DFT results

- Nb₃SbTe₃ (space group P6₃/m): r²SCAN calculated band gap 0.00 eV
- monoclinic Li2ZrO3 (space group C2/c): an optimally tuned hybrid with spin-orbit coupling calculated band gap 6.41 eV [observed: smallest direct gap 5.5 eV (powder, UV-vis diffuse reflectance)]
- TlCaCl₃ (space group Pnma): HSE06 calculated band gap 5.37 eV
- calcite-type InBO₃: DD-r2SCANH with spin-orbit coupling calculated band gap 6.38 eV [observed: band gap 5.4 eV (powder)]
- Ba₇MgRu₁₆O₄₈ (space group P31m): HSE06 calculated band gap 1.88 eV
- CaBe₂P₂ (space group P3̄m1): DD-r2SCANH calculated band gap 1.55 eV
- CaZn₁₅Si₁₆As₁₆P₁₆ (space group C2): r2SCANh calculated band gap 1.93 eV
- ZnInSbTe (space group R3m): HSE06 calculated band gap 1.02 eV
- ordered GaSb₀.₅P₀.₅ (space group I4̄2d): DD-r2SCANH with spin-orbit coupling calculated band gap 1.48 eV
- CaPdO2 (space group C2/m): HSE06 calculated band gap 2.67 eV
- PdIn₁₆Ge₁₆Te₄₇ (space group Cm): r2SCAN+rVV10 calculated band gap 0.76 eV
- RhNb₉Se₂₀ (space group P1̄): r2SCAN+rVV10 calculated band gap 0.00 eV
- Bi2TeSe2 (space group R3m): HSE06 calculated band gap 0.80 eV [observed: Bi2TeSe2 (alloy, R-3m): band gap 0.25 eV (ARPES at 10-80 K)]
- CsBiF₆ (space group R3̄): an optimally tuned hybrid with spin-orbit coupling calculated band gap 7.78 eV
- Sr₂Au₆Ga₃ (space group R3̄c): r²SCAN calculated band gap 0.00 eV
- Ba5BiIr4O18 (space group P1): PBEsol calculated band gap 0.30 eV